Simulation summary

InSbSe3, sheet by PBEsol (remark: doubtful) → electron affinity (EA) 4.65 eV
sillimanite (Al₂SiO₅), +2% uniaxial strain along [001] by HSE06@PBE → calculated minimum direct band gap 7.054 eV [experiment: unstrained Al2SiO5 (Pnma): band gap = 9.1 eV (single crystal, XPS valence edge plus core-level electron energy loss onset)]
Rb₂CaHfSe₄ (space group C2/m, no. 12) by HSE06@PBE → calculated energy gap 1.94 eV
La₂TiFeO₆ (space group R3̄, no. 148), +1% biaxial strain in the (0001) plane by PBEsol → a-axis lattice constant 5.655 angstrom, cell length c 13.11 angstrom, density ρ 6.549 g cm⁻³, mean nearest-neighbor separation 2.060 angstrom, smallest first-neighbour distance of titanium 1.963 angstrom, largest Ti–ligand distance in the first coordination shell 1.963 angstrom
Ga₂AlN₃ (space group Cmc2₁, no. 36), -2.4% biaxial strain in the (001) plane by GLLB-SC → CBM effective mass 0.26 m_e
CaLa₄HgSe₈ (space group I4̄, no. 82) by PET-OMat-S (machine-learned potential) → lowest zone-center optical phonon frequency (negative if imaginary) 16.09 cm^-1
TaVO₅ (space group Pmm2, no. 25) by PBE → harmonic mean of the directional hole effective masses 2.786 m_e
Ga₆PN₅ (space group P31m, no. 157), +1.5% biaxial strain in the (0001) plane, other dimensions held by PBEsol (remark: doubtful) → ε∞ (isotropic average) 7.285
Zn3S2Se (space group P3m1) by PBEsol → harmonic mean of the directional hole effective masses 0.315 m_e
TiSiC₂ (space group P3m1, no. 156) by RPBE → harmonic mean of the directional hole effective masses 0.606 m_e
HfV₂H₄ (space group I4₁/a, no. 88) by PBE → V/N 8.2 Å³ per atom
silicon carbide (SiC) (space group P3m1, no. 156), -1.5% biaxial strain in the (0001) plane by GFN1-xTB (tight binding) → strain energy 8.015 meV atom⁻¹, mean in-plane stress (negative in compression) -7.759 GPa
ZrTiS₄ (space group P3̄m1, no. 164), +1.8% shear strain between [0001] and [1-100] by optB88-vdW → strain energy 0.295 meV atom⁻¹, shear stress component 0.243 GPa
Cs₄PtPdC₄ (space group P3̄m1, no. 164) by PET-OMat-S (machine-learned potential) (remark: without LO-TO splitting) → ω_max(Γ) 1804 cm^-1
GeSiS₄ (space group I4̄, no. 82), +3.6% uniaxial strain along [110], other dimensions held by PBE → calculated energy gap 2.38 eV
Sr₄VFe₈O₁₇ (space group C2, no. 5) by r²SCAN → maximum spin magnetic moment on a single atom 4.100 Bohr magnetons